Ag₃Sn (0001) surface (space group P6₃/mmc), t_film = 7.1 Å | DFT (PBEsol) | specific surface energy: 0.79 J/m^2
MnS6F2 (space group C2/m) | r²SCAN+D3(BJ) (remark: not the ground state) | volume: 18.5 A^3/atom
Hf₃ZrC₂N₂ (space group R3m), neutral V_C (next to 6 Hf), 32 atoms/cell | hybrid DFT (HSE06) | density of states N(E) averaged over approximately EF ± 0.4 eV: 0.205 states/eV per atom
V₈Sn (101) surface (space group I4/mmm), t_film = 5.8 Å | DFT (PBEsol) | specific surface energy: 2.45 J/m^2
Cu3VSe4 (space group P-43m), Zn substituting for Cu, 1 in 12 | r²SCAN+rVV10 | M_tot per cell: 1 Bohr magnetons | maximum local spin moment: 0.715 Bohr magnetons
rock salt gallium phosphide, neutral V_Ga, 32-atom supercell, Ga-rich conditions | DFT (r2SCAN) | energy of formation: 1.54 eV
tetragonal bismuth oxybromide (space group P4/nmm), two-dimensional crystal, 1L | HSE06+D3 | electron affinity (EA): 4.53 eV
V₃Se₄ (010) surface (space group C2/m), t_film = 8.3 Å | DFT (PBEsol) (remark: not the ground state; doubtful) | WF: 4.78 eV
ZrTa₅Mo₆ (space group C2/m), neutral Ta_Mo (14-fold site), 24 atoms/cell | DFT (r2SCAN) | density of states N(E) averaged over approximately EF ± 0.4 eV: 0.907 states/eV per atom
Mo₂S₂SeTe (space group P-6m2), neutral Se_S (site 2 of 2), 36 atoms/cell | PBE0-1/3 | calculated widest band gap in the vicinity of the Fermi level: 1.888 eV | calculated energy gap between occupied and unoccupied states: 1.888 eV
InGa₃PAs₃ (010) surface (space group P1), t_film = 6.0 Å | hybrid DFT (HSE06) | average nearest-neighbour interatomic distance: 2.426 Å | distance between the top and bottom atomic planes of the slab: 4.740 Å | shortest interatomic distance: 2.338 Å
Ti₅PdSb₂ (101) surface (space group I4/mcm), t_film = 11.5 Å | SG4 | density of states N(E) averaged over approximately EF ± 0.2 eV: 1.316 states/eV per atom
Mg₂MnIr₅B₂ (space group P4/mbm), Ru_Ir (4-fold site), 1/20 substitution | DFT (r2SCAN) (remark: not the ground state) | cell length a: 9.403 Å | lattice constant c: 2.922 Å | average bond length at the dopant site (4 nearest neighbors): 2.192 Å | relative variation of the volume per atom: -0.196 %
Co₂Cu₅ (space group C2/m) | DFT (PBEsol) | E_form: 0.08 eV atom⁻¹
Pt4PdZn5 (space group P4/mmm) | DFT (PBEsol) | volume: 13.9 A^3/atom
NaCrSe₂ (11-20) surface (space group R3m), t_film = 5.6 Å | hybrid DFT (HSE06) | maximum local spin moment: 3.479 Bohr magnetons
InAlP2 (space group Aem2), neutral P vacancy (next to 2 Al and 2 In), 32-atom cell | DFT (r2SCAN) | calculated widest band gap in the vicinity of the Fermi level: 0.749 eV | calculated energy gap between occupied and unoccupied states: 0.000 eV [measured: Al0.5In0.5P (alloy, F-43m): smallest direct gap 2.69 eV (film, 5 K)]
TiMoCo₃Pt₃ (space group P-4m2) | DFT (PBEsol) | volume: 13.3 A^3/atom
NbCr₂Se₆, neutral V_Se (next to 1 Cr and 2 Nb) in a sheet, 27 atoms/cell | DFT (PBEsol) | distance between the outermost atomic planes: 3.439 Å | average outward movement of the atoms coordinating the defect site: 0.445 Å | maximum change in position of a host atom: 0.654 Å
SrNiZnGe₂ (space group F222) | DFT (PBEsol) | Debye temperature derived from elastic moduli: 317.2 K
VIn₂Ga₂ (space group Fmmm) | DFT (r2SCAN) | net magnetic moment μ: 0.19 μB per atom
B20 nickel monosilicide (space group P2₁3) | DFT (PBEsol) | volume: 11.2 A^3/atom [measured: NiSi (Pnma): volume 12.10 Å³/atom (diffraction)]
Sc₂GeS (10-10) surface (space group R-3m), t_film = 4.3 Å | DFT (PBEsol) | WF: 3.55 eV
Ta₆Al₇, slab model of the (10-11) surface, thickness: approx. 13 Å | DFT (r2SCAN) | WF: 4.00 eV
Pb2CN2BrCl (space group Cm) | DFT (PBEsol) | reciprocal of the direction-averaged inverse hole effective mass: 0.604 m_0 | GH: 13.46 GPa | modulus of elasticity (Hill average): 35.96 GPa | max. Γ phonon freq. (computed cell): 1978 cm⁻¹ | ΔH_mix relative to Pb₂CN₂Cl₂ (C2/m) and Pb₂CN₂Br₂ (C2/m): 2.849 meV/atom | ν (Hill average): 0.336
nickel(II) telluride (11-20) surface (space group R3m), t_film = 15.5 Å | optB88-vdW | WF: 4.67 eV
Zr₃C₂ (11-20) surface (space group R-3m), t_film = 5.0 Å | DFT (LDA) (remark: doubtful: it includes the strain energy of another functional's geometry) | specific surface energy: 2.91 J/m^2
CaAu₆Ga₂ (space group P-31m), neutral Gaᵢ, 27 atoms/cell | DFT (r2SCAN) | maximum change in position of a host atom: 0.116 Å
Cd5Se4Te (space group I-4) | DFT (r2SCAN) | calculated bandgap: 1.03 eV [measured: CdSe0.8Te0.2 (alloy, P63mc): band gap 1.56 eV (film, optical absorption)]
Te₅S (space group P1) | r²SCAN+D3(BJ)-ATM+SOC | reciprocal of the direction-averaged inverse hole effective mass: 0.259 m_0
La₅RuSn₂ (010) surface (space group Pbam), t_film = 18.7 Å | r²SCAN+D3(BJ)+SOC | density of states N(E) averaged over approximately EF ± 0.2 eV: 0.898 states/eV per atom
Sc₂Ge (001) surface (space group P4/nmm), t_film = 7.4 Å | DFT (LDA) (remark: doubtful: it includes the strain energy of another functional's geometry) | specific surface energy: 1.08 J/m^2